First-principles data

- As1 Ga1 In2 Sb2 (space group #156), +2% uniaxial deformation along [1-100]: PET-OMat-S (machine-learned potential) average volume per atom 32 Å^3/atom
- Ge1 Sc2 Te4 (space group #119): PBEsol average volume per atom 28 Å^3/atom
- Mo1 N4 Ta1 W2 (space group #164), ε_biax = -2.4% in the (0001) plane: r2SCAN mean density of states in a window of roughly ±0.2 eV centred on EF 0.389 states/eV per atom, mean in-plane stress σ∥ (positive = tensile) -19.70 GPa
- Zr5Al2C3 (space group R-3m), -2.4% uniaxial strain along [0001], other dimensions held: PBEsol mean NN distance 2.406 Å, minimum first-shell distance around C 2.234 Å, longest C–X distance (X = first-shell neighbor) 2.356 Å
- SrPbZr2O6 (space group I-42m): PBE calculated smallest valence-to-conduction band gap at the same k-point 3.452 eV
- Y3Pt2Ga9 (space group Immm), +0.5% biaxial strain in the (100) plane: PBE a-axis lattice constant 4.201 Å, lattice constant b 10.15 Å, lattice constant c 12.40 Å, density 8.070 g/cm3, mean NN distance 2.703 Å, minimum first-shell distance around Pt 2.567 Å
- Lu3ZrS4 (space group Pm-3m): r²SCAN+rVV10 (remark: doubtful) mean density of states in a window of roughly ±0.2 eV centred on EF 0.551 states/eV per atom
- As2 Sr1 Zn2 (space group #164): PBEsol calculated electronic band gap 0.3 eV
- B8 Fe1 W3 (space group #156): r2SCAN mean density of states in a window of roughly ±0.4 eV centred on EF 0.254 states/eV per atom, spin polarization P close to the Fermi level -14.14 %, highest spin magnetic moment among all atomic sites 1.914 μB
- Ho6Co2In (space group Immm): PBE a-axis lattice constant 9.368 Å, lattice constant b 9.562 Å, lattice constant c 9.948 Å
- zinc-blende BP (space group F-43m): PBE+D3(BJ) bulk modulus B 170 GPa [experiment: bulk modulus 172 GPa]
- Ni7 Pd1 (space group #225): AM05 calculated electronic band gap 0.0 eV
- ordered Si2.5Ge0.5P4 (space group #9): LAK effective mass of electrons 0.50 m0
- D022 VNi3 (space group I4/mmm), +1% uniaxial strain along [001], other dimensions held: PBEsol mean NN distance 2.460 Å, minimum first-shell distance around Ni 2.460 Å, longest Ni–X distance (X = first-shell neighbor) 2.500 Å
- Al1 Ga1 In2 Sb4 (space group #115), +2% uniaxial deformation along [001]: r2SCAN a-axis lattice constant 4.464 Å, lattice constant c 12.98 Å, density 5.224 g/cm3, mean NN distance 2.728 Å, minimum first-shell distance around Ga 2.694 Å, longest Ga–X distance (X = first-shell neighbor) 2.694 Å
- ordered CdS0.5Te0.5 (space group #156), ordering with P3m1 symmetry, 12% of pairs unlike: PBE+D3(BJ) E_form -0.5 eV per atom